C22H12N4 (P-1): calculated and measured properties

Volume: lab: 10.80 Å³/atom (100 K, diffraction) | calculated: r²SCAN+rVV10 10.33 Å³/atom